## beryllium (space group P63/mmc), ε_biax = -1.5% in the (10-10) plane
r2SCAN results
V/N: 7.7 A^3/atom
experimental value: unstrained Be (P63/mmc): volume = 8.11 Å³/atom (diffraction)

## HfTi3Al2C2 (space group P3m1)
PBEsol results
density of electronic states g(E) within roughly 0.2 eV on either side of the Fermi level: 0.338 states/eV per atom
arithmetic mean of the Voigt and Reuss shear moduli: 115.5 GPa
Young's modulus E in the Hill approximation: 273.0 GPa
C11: 309.9 GPa
C12: 65.16 GPa
C13: 66.43 GPa